Computed values

ordered Hg0.4Zn0.6Se0.4Te0.6 (R3m, No. 160), (11-20) surface, 4.3 Å thick / BEEF-vdW (remark: doubtful: it includes the strain energy of another functional's geometry) / surface energy 0.18 J/m²
W2Mo5C7 (P-6m2) / r²SCAN+SOC / density of states within about 0.4 eV of the Fermi level 0.197 states/eV per atom
FrNaH2 (francium sodium hydride) (P4/nmm, No. 129), (100) surface, 13.5 Å thick / DFT-PBEsol / surface energy 0.23 J/m²
Ba2SrGaO (P4/mmm) / TPSS / density of states within about 0.4 eV of the Fermi level 0.674 states/eV per atom
ordered Hf0.5Ti0.5VN2 (R3m, No. 160), (11-20) surface, 6.0 Å thick / DFT-PBEsol / density of states within about 0.2 eV of the Fermi level 0.610 states/eV per atom
Cr2GaC (chromium gallium carbide) (R-3m, No. 166), point defect v_Cr^×, simulation box of 28 atoms / DFT-r2SCAN (remark: doubtful) / density of states within about 0.4 eV of the Fermi level 0.593 states/eV per atom / spin polarisation near the Fermi level 28.28 % / net spin moment of the cell 9.83 μB / largest spin moment on one atom 1.955 μB
CsCaInBr6 (cesium calcium indium bromide) (P312, No. 149), (11-20) surface, 7.2 Å thick / DFT-r2SCAN / theoretical smallest direct gap 2.935 eV
MgSiO3 post-perovskite, point defect Co_Mg, substitution level 1/6 / PBEsol+SOC / theoretical gap between filled and empty levels 0.551 eV
sigma-Ni2P2O7 (P21/c), neutral P vacancy, 44-atom cell, from the pure elements / DFT-r2SCAN (remark: not the ground state) / formation energy 13.45 eV
ordered Hf0.5Ti1.5CN (P4mm, No. 99), (110) surface, 4.4 Å thick / SevenNet-l3i5 (machine-learned potential) / surface energy 1.41 J/m²
Y3NiIn3Si2 (P31m), neutral Ni-on-In antisite, 27-atom cell, from the pure elements / DFT-r2SCAN / formation energy -0.03 eV
intermetallic CoFe (Pm-3m, No. 221) / DFT-r2SCAN / theoretical band gap 0.00 eV; vs lab value: CoFe (phase not stated): band gap = 0 eV (metallic, no gap)
Ag2BaGeS4 (I222, No. 23), (001) surface, 11.9 Å thick / HSE12 / theoretical band gap 2.65 eV; vs lab value: bulk Ag2BaGeS4 (I-42m): band gap = 2.02 eV (powder, UV-Vis-NIR diffuse reflectance)
KNa2P (potassium sodium phosphide) (Pmmn, No. 59), (100) surface, 14.7 Å thick / DFT-HSE06 / theoretical band gap 0.67 eV
Ga3NP2 (Imm2, No. 44), point defect v_Ga^× (next to 1 N), simulation box of 30 atoms / r²SCAN+D3(BJ) / net spin moment of the cell 1 μB / largest spin moment on one atom 0.248 μB
MgZnSnO4 (magnesium zinc tin oxide) (Imma, No. 74) / AM05 / electron effective mass 0.28 electron masses